| Crystal | Symmetry | Case | Theory | Remark | Bulk modulus B_0 [GPa] | experimental value |
|---|---|---|---|---|---|---|
| zinc-blende gallium nitride | F-43m, #216 | - | GFN1-xTB (tight binding) | - | 97 | GaN (hexagonal, P63mc): bulk modulus 188 GPa |
| MoTiN2 | P4/mmm, #123 | - | r2SCAN | - | 323 | - |
| double perovskite Ba2YBiO6 | Fm-3m, #225 | - | PET-OMAD-S (machine-learned potential) | - | 122 | - |
| Rh (rhodium) | - | - | PBE | - | 259 | bulk modulus 270.4 GPa (298 K, isothermal) |
| In2AlAs3 | P3m1, #156 | - | PBEsol | - | 61 | - |
| Mg6S4TeSe | R3, #146 | - | MACE-MPA-0 (machine-learned potential) | - | 46 | - |
| MnVPAs | P3m1, #156 | - | MACE-MPA-0 (machine-learned potential) | - | 123 | - |
| ordered RbBr0.75Cl0.25 | Pm-3m, #221 | - | PET-OMAD-S (machine-learned potential) | - | 15 | - |
| La2FeAlO6 | P4/mmm | - | CHGNet 0.3.0 (machine-learned potential) | - | 173 | - |
| Mg2TiSiO6 | R3, #146 | - | PBEsol | - | 186 | - |
| TaCoNiAl | P4mm, #99 | - | PET-OMat-S (machine-learned potential) | - | 187 | - |
| InBAsSb | P3m1, #156 | - | PET-MAD-S 1.6 (machine-learned potential) | - | 67 | - |
| ordered In0.5Ga0.5As | P-4m2, #115 | in the unit cell of InGaSb2 | MACE-MPA-0 (machine-learned potential) | - | 21 | - |
| InAlPSb | R3m, #160 | - | PBE | - | 53 | - |
| MoAg | Cmmm, #65 | - | PET-OMat-S (machine-learned potential) | doubtful: it relaxed to a cell whose proportions differ from the given one's by over 8% | 163 | - |
| In | Fm-3m | - | r2SCAN | - | 44 | In (tetragonal, I4/mmm): bulk modulus 41.1 GPa (298 K) |
| alpha-tin | Fd-3m, #227 | - | SevenNet-0 (machine-learned potential) | - | 37 | bulk modulus 43 GPa (diamond cubic (alpha)) |
| moissanite-6H (silicon carbide) | - | - | revPBE | - | 210 | bulk modulus 218.4 GPa (6H, pressure derivative fixed at 4.19, XRD) |
| ordered InSe0.625S0.375 | Pm, #6 | - | PET-OMat-S+D3(BJ) (machine-learned potential) | - | 28 | - |
| CaCdHg6S8 | P-42m, #111 | - | LDA | - | 62 | - |
| WSSe | P-3m1, #164 | - | GFN1-xTB (tight binding) | - | 59 | - |
| AuInS2 | P3m1, #156 | - | MACE-MPA-0 (machine-learned potential) | - | 32 | - |
| simple cubic germanium | - | - | r2SCAN | - | 81 | Ge (diamond, Fd-3m): bulk modulus 75 GPa (single crystal, adiabatic) |
| ordered Ga0.5Al0.5Sb | Cm, #8 | - | PET-MAD-S 1.6 (machine-learned potential) | - | 51 | - |